DFT results

Crystal	Space group	Case	Functional	Remark	Result	measured
InZnVO4	P2221	-	PBE+U	-	formation energy -2.1 eV per atom	-
gray selenium (Se)	-	-	PBE+D3(BJ)	-	volume 24 Å³ per atom	volume = 27.10 Å³/atom (diffraction)
GeSiO4	F-43m	-	AM05	-	volume 19 Å³ per atom	-
ordered Hf0.75Zr0.25O2	Pm-3m	-	GGA-PBEsol	-	hole mass (harmonic mean over directions) 0.708 m_e	-
CuSbSe2O8	Pm	-	HSE	-	calculated smallest direct gap 1.443 eV	-
NbMo2TaS8	P-6m2	-	LDA	doubtful	density of states within about 0.4 eV of the Fermi level 0.345 states/eV per atom	-
YScInN3	Imm2	+5.4% shear strain between [001] and [100]	r2SCAN+rVV10	-	mean electron effective mass 0.42 electron masses	-
InGaO3	R3c	+1.5% biaxial strain in the (0001) plane	MACE-MPA-0 (machine-learned potential)	-	energy relative to the unstrained cell 5.613 meV/atom; mean in-plane stress, positive in tension 5.160 GPa	-
ordered W0.75Mo0.25S1.5Se0.5	P3m1	+1.5% uniaxial strain along [11-20]	GFN1-xTB (tight binding)	-	volume 18 Å³ per atom	-
scheelite sodium perrhenate	-	on the lattice of AgReO4	r²SCAN	-	elastic Debye temperature 230.8 K	-
fcc ruthenium	-	-	WC	-	density of states within about 0.2 eV of the Fermi level 1.052 states/eV per atom; mean Fermi velocity 6.948 10⁵ m/s	-
W3Nb5	Cmm2	-	PET-OMat-S (machine-learned potential)	-	formation energy 0.0 eV per atom	-